DFT results

SrRuSi₃ (strontium ruthenium silicide) [I4mm]; PET-OMat-S (machine-learned potential); incompressibility: 97 GPa
Mo₂Ta₂S₇Se [P3m1]; r2SCAN+rVV10; calculated E_gap: 0.00 eV
InAl₂P₃ (indium aluminum phosphide) [Pmn2₁]; PBEsol; formation energy from the elements: -0.44 eV per atom
Y₂ScN₂ (yttrium scandium nitride) [Cm]; PBEsol; formation energy from the elements: -1.50 eV per atom
CsCl-type CoSi [Pm-3m], +4.5% shear strain between [001] and [110]; LDA; N(E) within ~0.2 eV of EF: 1.020 states/eV per atom; average Fermi velocity: 2.535 10⁵ m/s; spin polarisation of the electronic states near the Fermi level: -23.01 %; maximum site-projected spin moment: 0.160 μ_B; strain-induced change in total energy: 5.447 meV per atom; stress in shear: 4.023 GPa
CaV2O6 [C2/m], -4.5% biaxial strain in the (001) plane; r2SCAN (remark: doubtful: two programs disagree under PBEsol); a: 9.654 angstrom; vs measured: CaV2O6 (C2/m): a = 10.063, b = 3.674, c = 7.04 Å (powder, synchrotron X-ray diffraction, on the paper's own axes)
ordered Ga₀.₂₅Al₀.₇₅N [P3m1]; r2SCAN (remark: without LO-TO splitting); highest optical phonon frequency at Γ: 835 cm^-1
Nb2Pd3Pt3 [C222]; r2SCAN; formation energy from the elements: -0.60 eV per atom
Zr₂TaRu₆In₃ intermetallic [Cmmm]; MACE-MPA-0 (machine-learned potential); average volume per atom: 16.9 Å³ per atom
Hf3CN2 [Immm]; PBEsol; ρ(300 K): 11.1 μΩ-cm
RhPd₅ intermetallic [P4/mmm]; TM; average volume per atom: 14.5 Å³ per atom
SrMg₂As₂ (strontium magnesium arsenide) [P3̄m1]; PBEsol+D3; formation energy from the elements: -1.04 eV per atom
TiSi2C3 [P3m1], at 10 GPa; PET-OMAD-S (machine-learned potential); directionally averaged lattice thermal conductivity κL at 300 K: 126.1 W/m·K; κL perpendicular to c at 300 K: 159.4 W/m·K; c-axis lattice thermal conductivity at 300 K: 59.40 W/m·K; directionally averaged lattice thermal conductivity at 300 K without isotope scattering: 142.6 W/m·K
CuHg₂InS₄ (copper mercury indium sulfide) [Cm]; PBEsol; average volume per atom: 22.9 Å³ per atom
MnAlSn [Pnma]; optB88-vdW; calculated E_gap: 0.43 eV
fergusonite NbLaO₄, (001) biaxial strain, ε = +1.2%; PBEsol; average volume per atom: 13.8 Å³ per atom; vs measured: unstrained NbLaO4 (C2/c): volume = 13.85 Å³/atom (diffraction)